{"formula": "RbCrS2", "sg": "#160", "xc": "r²SCAN", "volume [Å³ per atom]": 22}
{"formula": "Mo3S3Se2Te", "sg": "P3m1", "case": "+0.8% uniaxial strain along [1-100]", "xc": "PET-OMAD-S+D3(BJ) (machine-learned potential)", "volume [Å³ per atom]": 18}
{"formula": "ordered Rb0.5K0.5IO3", "sg": "#6", "xc": "vdW-DF3-opt2", "volume [Å³ per atom]": 18}
{"formula": "Al3P2Sb", "sg": "#156", "xc": "mBEEF", "volume [Å³ per atom]": 23}
{"formula": "ordered Sn0.5Ge0.5Pb3", "sg": "#156", "xc": "r²SCAN", "volume [Å³ per atom]": 39}
{"formula": "TiMoNi2Zn2", "sg": "P-3m1", "xc": "r²SCAN", "volume [Å³ per atom]": 13}
{"formula": "Ga-III", "experiment": "Ga (Cmcm): volume = 18.68 Å³/atom (257 K, diffraction)", "xc": "r2SCAN+SOC", "volume [Å³ per atom]": 18}
{"formula": "Rb2CdGeSe4", "sg": "#121", "xc": "PBEsol", "volume [Å³ per atom]": 29}